DFT results

At the the study of doping limits (r2SCAN+rVV10, against HSE06's band edges) level, Sr8ON4 [F-43m, cubic] shows an n-type pinning energy below the CBM of 0.79 eV and a Fermi-level limit for hole doping, measured upward from the top of the valence band of 0.66 eV. According to r2SCAN+rVV10, BiInTe2 [R-3m, rhombohedral] has a density of 7.33 g/cm3, a decomposition energy ΔEd (compound minus competing phases) of 44 meV per atom, an atomization energy per atom of 2.84 eV per atom and a DOS at EF of 0.03 per eV per atom. At the r2SCAN level, Sr2ZrGeO6 [R-3, rhombohedral] shows a formation energy per atom of -3.05 eV per atom. At the a fit to the RPA's screening (on r2SCAN's bands) level, SiTeS [P21/c, monoclinic] shows an inverse range of the dielectric screening of 1.18 Å⁻¹. According to RPBE, the (112) surface of Mn2Ni4InGa [P4/mmm] has an adsorption energy of atomic carbon at the GGA-RPBE level of 2.09 eV, an adsorption energy of atomic oxygen at the GGA-RPBE level of -0.05 eV and a difference in energy of adsorption (C minus O) at the GGA-RPBE level of 2.14 eV. At the HSE06, as a correction to r2SCAN+rVV10 level, the (010) surface of TlIn3O3(OH)5F [Pmn21] shows an ionization energy I from DFT-HSE06 of 7.46 eV and an EA (HSE06, most stable surface) of 4.97 eV. According to r2SCAN, Mn3FeAl2Ta2N8 [Pc, monoclinic] has a mean atomic volume of 12.3 Å³ per atom. According to HSE06, betaII-lithium orthovanadate has a theoretical Eg of 5.74 eV. Experimentally, Li3VO4 (Pmn21) has an optical gap of 3.87 eV (single crystal, UV-visible transmission edge). At the r2SCAN level, Pb2O3 [P21/c] shows a mean surface energy of the equilibrium morphology of 0.52 J/m², a percentage of total facet area from the dominant form in the equilibrium morphology of 35 %, an equilibrium morphology flatness of 1.12, an elongation of the equilibrium morphology of 1.34, an equilibrium morphology sphericity of 0.88 and a formation energy of a 5 nm nanoparticle of -1.027 eV per atom. According to HSEsol, NbReO6 [R3m, rhombohedral] has a formation energy per atom of -2.04 eV per atom. At the r2SCAN with the RPA's correction level, a neutral v_Se center in Rb2Pd3Se4 [Fmmm, orthorhombic] shows a formation energy of a neutral Se vacancy including the random phase approximation correction of 2.36 eV. At the r2SCAN level, Rh2SiAs [Pmn21] shows a mean atomic volume of 14.7 Å³ per atom. According to r2SCAN+rVV10, NaLiLa6Co4Zn2B4 [P4mm, tetragonal] has a shear elastic modulus of 30 GPa and a modulus of elasticity of 72 GPa. According to r2SCAN, MgAlO(BO3) [Pnma] has a bulk modulus B0 of 170 GPa. At the HSE06 level, V2O5·3H2O [C2] shows a theoretical Eg of 1.60 eV. At the r2SCAN level, a dilute Cu dopant in TaMnCo2 [Fm-3m, cubic] shows an E_sol(Cu) of 0.39 eV, a dissolution energy of copper at saturation of 0.39 eV, a Cu-induced volume change per dopant atom of -3.7 Å3 and a heat of solution at saturation minus that from the element of 0.00 eV. According to r2SCAN+rVV10, CaPb2S3 [Immm, orthorhombic] has a mean atomic volume of 25.2 Å³ per atom. According to r2SCAN, the (210) face of SnGe9Si6 [F-43m, cubic] has a surface energy σ of 1.19 J/m². According to r2SCAN, GaTiO3F [P42/m, tetragonal] has a shear elastic modulus of 80 GPa and a modulus of elasticity of 207 GPa. At the r2SCAN+D4 level, 1T-NbS2 [P-3m1] shows an exfoliation energy of 19.7 meV/Å² and an exfoliation energy per unit area without the van der Waals term of 6.1 meV/Å². According to HSE06, Bi2CuO4 [Pbam] has a theoretical Eg of 3.07 eV. When Bi2CuO4 (phase not stated) is measured, the band gap is 1.5 eV (photocathode material). At the r2SCAN level, the (10-12) surface of Hf2W3Al [P63/mmc] shows a WF of 4.00 eV. At the r2SCAN level, the (112) face of CsScReIr4Ge2 [P4/mmm, tetragonal] shows a WF of 3.59 eV. According to r2SCAN+rVV10, Y3N2F2 [R-3m] has a magnetic moment of 0.00 μB per atom. At the revTPSS level, Cu4CoIn3Te8 [P-4] shows a density of 6.10 g/cm3 and a DOS at EF of 0.21 per eV per atom. According to HSE06, CuZn2AlS4 [I-4, tetragonal] has a mean atomic volume of 19.3 Å³ per atom. At the r2SCAN level, GaGeO3 [P-31m, trigonal] shows a magnetic moment of 0.00 μB per atom. According to r2SCAN, Y8Ir24B5 [Pm-3m, cubic] has a density of 15.88 g/cm3, a decomposition energy ΔEd (compound minus competing phases) of 17 meV per atom, an atomization energy per atom of 7.05 eV per atom and a DOS at EF of 0.41 per eV per atom. According to r2SCAN, MnTi2O5 [C2/c, monoclinic] has a magnetic moment of 0.00 μB per atom. According to r2SCAN+rVV10, ReTeS [F-43m, cubic] has a theoretical Eg of 0.27 eV. According to r2SCAN+U, CdVO3 [P21/c] has a shear elastic modulus of 94 GPa and a modulus of elasticity of 244 GPa. At the r2SCAN+rVV10 level, BaCO3 [R-3c] shows a magnetic moment of 0.00 μB per atom.